DFT results

A two-dimensional crystal of MoSSe (space group P-3m1, trigonal) (5-layer slab) was studied in HSE06@PBE, where its calculated E_gap equals 1.15 eV. As measured, MoSSe (P3m1) has an optical gap of 1.78 eV (film, 1 layer, 0 K, photoluminescence of the neutral exciton).
Within GGA-PBEsol, a (010)-oriented surface of Ga3Al2As5 (space group Cm, monoclinic) (6.0 Å slab) is found to have a calculated E_gap of 0.19 eV. In the lab, Al0.40Ga0.60As (alloy, F-43m) shows a band gap of 1.92 eV (film, 296 K, band-edge photoluminescence peak energy, composition by AES).
HfZrO4 (space group Pc) was studied in GW (G₀W₀@PBE), where its calculated E_gap equals 5.51 eV.
Within LDA, CoAg2Cu (space group P4mm) is found to have a calculated E_gap of 0.00 eV.
A two-dimensional crystal of Mo2S3Se (space group Cm, monoclinic) (2-layer slab) was studied in HSE06@PBE, where its calculated E_gap equals 1.60 eV. In the lab, Mo2S3Se (alloy, P63/mmc) shows an optical gap of 1.79 eV (1 layer, photoluminescence).
Within HSE, a (100)-oriented surface of PbGeSSe (space group Pmn2_1, orthorhombic) (6.1 Å slab) is found to have a calculated E_gap of 0.82 eV.
Within PBE0@PBE, a (11-20)-oriented surface of SnGeSSe (space group R3m, rhombohedral) (6.0 Å slab) is found to have a calculated E_gap of 1.91 eV.
Within GGA-PBEsol, Cu3Au-type PdCu3 is found to have a calculated E_gap of 0.00 eV. Measurements on PdCu3 (Fm-3m) find a band gap of 0 eV (a metal, no gap).
Within revPBE+D3(BJ), a sheet of InGaSe2 (space group R3m) (1 layer) is found to have a calculated E_gap of 1.76 eV.
BaSrHfZrO6 (space group Pmmm, orthorhombic) was studied in GLLB-SC, where its calculated E_gap equals 6.47 eV.
Within GGA-PBE, layered lithium cobalt oxide (remark: doubtful) is found to have a calculated E_gap of 1.11 eV.
BVS4 (space group I-4, tetragonal) was studied in HSE, where its calculated E_gap equals 1.46 eV.
Within WC, a (0001)-oriented surface of Cr2CN (space group P-3m1, trigonal) (8.1 Å slab) is found to have a calculated E_gap of 0.00 eV.
Al4As3P (space group P-43m, cubic) was studied in B3LYP, where its calculated E_gap equals 2.73 eV.
Within HSEsol, a (0001)-oriented surface of SrCd2As2 (space group P-3m1, trigonal) (14.7 Å slab) is found to have a calculated E_gap of 0.97 eV.
Si2CSn (space group R3m, rhombohedral) was studied in GGA-PBE, where its calculated E_gap equals 0.00 eV.
A two-dimensional crystal of WMoO6 (space group Amm2, orthorhombic) (2-layer slab) was studied in HSE, where its calculated E_gap equals 0.34 eV.
A (001)-oriented surface of face-centered cubic magnesium (6.8 Å slab) was studied in GGA-PBEsol, where its calculated E_gap equals 0.00 eV. In the lab, bulk Mg (phase not stated) shows a band gap of 0 eV (a metal, no gap).
A (010)-oriented surface of ZnSiS3 (space group Cc, monoclinic) (11.1 Å slab) was studied in GGA-PBEsol, where its calculated E_gap equals 1.73 eV.
Within HSE, a two-dimensional crystal of GeAsSe (space group Pnna, orthorhombic) (3-layer slab) is found to have a calculated E_gap of 2.35 eV.
The (110) surface of LaAlGe (space group I41md) (6.0 Å film) was studied in LDA, where its calculated E_gap equals 0.00 eV. When bulk LaAlGe (body-centred tetragonal, LaPtSi type, I41md) is measured, the band gap is 0 eV (metallic, no gap).
Sc2Ge2S5 (space group P-3m1, trigonal) was studied in PBE0, where its calculated E_gap equals 2.06 eV.
Within HSEsol, a (10-10)-oriented surface of wurtzite boron phosphide (8.3 Å slab) is found to have a calculated E_gap of 1.45 eV. As measured, bulk BP (phase not stated) has a band gap of 2.1 eV (indirect, approximate).
Within WC, In2SeS (space group P3m1, trigonal) is found to have a calculated E_gap of 0.39 eV.